| Formula | Space group | System | Functional | Remark | Result | measured |
|---|---|---|---|---|---|---|
| monoclinic H$_2$MgO$_2$ | C2/m, no. 12 | constrained to the H$_2$MnO$_2$ lattice | rVV10 | - | Γ-point frequency of the computational cell's topmost phonon branch 3648 cm-1 | - |
| trigonal Ga$_2$PAs | P3m1, no. 156 | - | GW (G0W0@LDA) | - | theoretical bandgap energy 1.27 eV | Ga2PAs (alloy, F-43m): band gap 2.0 eV (300 K) |
| monoclinic Mg$_2$LaTaO$_6$ | C2/m, no. 12 | - | DFT (PBEsol) | - | ρ 5.776 g/cc; ⟨d$_{NN}$⟩ 2.008 Å; cell length a 10.86 Å; unit-cell edge length b 5.337 Å; lattice parameter c 5.194 Å; β (conventional cell) 117.5 degrees | - |
| hexagonal GaTe | - | - | DFT-LDA | - | volume per atom 29.3 A^3/atom | GaTe (C2/m): volume 29.94 Å³/atom (diffraction) |
| orthorhombic TiWSi$_4$ | F222, no. 22 | - | DFT (PBE) | - | heat of formation -0.43 eV atom⁻¹ | - |
| α-cristobalite GeO$_2$ | P4$_1$2$_1$2, no. 92 | +2.4% biaxial strain parallel to (001) | mBJ | - | theoretical bandgap energy 6.05 eV | unstrained GeO2 (rutile, P42/mnm): band gap 4.6 eV |
| Pr2TiAlO6 | R-3 | - | DFT (PBE) | - | theoretical bandgap energy 0.00 eV | - |
| Heusler MnCo$_2$Ge | - | - | DFT (PBE) | - | cell length a 5.732 Å; ρ 8.655 g/cc; ⟨d$_{NN}$⟩ 2.482 Å | a = 5.75 Å (polycrystal, X-ray diffraction) |
| hexagonal AlB$_2$ | P6/mmm, no. 191 | - | DFT (PBE) | - | heat of formation -0.04 eV atom⁻¹ | formation enthalpy -16 kcal/mol (298 K) |
| rhombohedral AuCuI$_2$ | R3m, no. 160 | - | DFT (PBEsol) | - | G$_H$ 9.37 GPa; Young's modulus E in the Hill approximation 26.28 GPa; elastic modulus C$_{11}$ 54.96 GPa; elastic modulus C$_{12}$ 35.49 GPa; elastic modulus C$_{13}$ 38.42 GPa | - |
| tetragonal Sr$_2$H$_2$ClBr | P4mm, no. 99 | - | DFT (r2SCAN) | - | electron band mass 0.51 m₀ | - |
| Hf2ZrTiN4 | Cmmm | at 2 GPa | DFT (PBEsol) | - | cell length a 6.265 Å; unit-cell edge length b 8.864 Å; lattice parameter c 3.140 Å; ρ 10.52 g/cc; ⟨d$_{NN}$⟩ 2.191 Å; shortest N–X distance (X in the first shell) 2.164 Å | - |
| B32 LiGa | - | constrained to the LiAl lattice | DFT-LDA | - | DOS within ~0.2 eV of E$_F$ 0.185 states/eV per atom; average Fermi velocity 5.913 10⁵ m/s | - |
| tetragonal SnGeC$_{14}$ | P-4m2, no. 115 | +1% biaxial strain parallel to (001) | DFT-LDA | - | volume per atom 7.4 A^3/atom | - |
| rhombohedral FeNiSi$_4$ | R-3m, no. 166 | - | MACE-MPA-0 (machine-learned potential) | without LO-TO splitting | maximum zone-center phonon frequency (no LO-TO splitting) 303 cm-1 | - |
| tetragonal BaZn$_2$PAs | P4mm, no. 99 | - | DFT (PBEsol) | - | volume per atom 25.2 A^3/atom | - |